First-principles data

At the r²SCAN+rVV10 level, Ba2S3 (C2/m, #12) shows a formation energy of -1.88 eV/atom.

According to HSE06, Ni(NH3)2C2O4 (C2/c, #15) has a calculated smallest direct band-gap energy Eg,dir of 4.37 eV.

At the r²SCAN+rVV10 level, CaZnSiO4·H2O (Cc, #9) shows a cell volume per atom of 10.6 Å³/atom. Measurements on it find a volume of 10.78 Å³/atom (diffraction).

At the G0W0 from HSE06 level, CrAlFeO4 (Imma, #74) shows a G0W0/HSE06 lowest spin-allowed direct bandgap of 3.72 eV, a splitting between majority- and minority-spin conduction band edges in HSE06-based G0W0 of 0.24 eV, an Eg (G0W0/HSE06) of 3.64 eV and a VBM spin splitting (G0W0, HSE06 starting point) of 1.74 eV.

At the r2SCAN level, the (110) facet of Tc2WSc (Fm-3m, #225) shows a surface formation energy of 2.60 J m-2.

At the diffusion Monte Carlo on cohesion (with LDA's fixed nodes) level, Ca4Li2Si4O13 (P-1, #2) shows a DMC atomization energy per atom of 5.95 eV/atom.

According to r2SCAN, Ge3P4 (P-43m, #215) has a formation energy of 0.02 eV/atom.

At the r2SCAN level, Fe4Ho3Ge4 (Immm, #71) shows a cell volume per atom of 17.4 Å³/atom.

According to r2SCAN, Cs3Mg2F7 (I4/mmm) has a magnetic moment per atom of 0.00 μB per atom.

According to r2SCAN, Ba2LaFe3O9 (P-3m1) has a magnetic moment per atom of 0.00 μB per atom.

According to r²SCAN+U, VB2O4 (C2/c, #15) has a D_calc of 4.04 g cm⁻³ and a ΔE vs. competing phases of -21 meV atom⁻¹.

At the PBEsol+DMFT at 600 K, paramagnetic level, manganese metatitanate-I shows a largest single-axis instantaneous local moment from dynamical mean-field theory of 4.84 μB and a DMFT long-time local moment along one axis in the paramagnetic state, maximum over sites of 4.82 μB.

At the r2SCAN level, Ir3Y5 (P63/mcm, #193) (remark: the crystal is unstable) shows a reaction energy for release of solid Y of 0.25 eV per Y atom.

According to r2SCAN, NaSbP2S6 (P21) has a formation energy of -0.52 eV/atom.

According to r2SCAN, AuSr2N (Cmcm, #63) has a formation energy of -0.75 eV/atom.

At the rev-vdW-DF2 level, Cl (elemental chlorine) (Cmce, #64) shows a magnetic moment per atom of 0.00 μB per atom.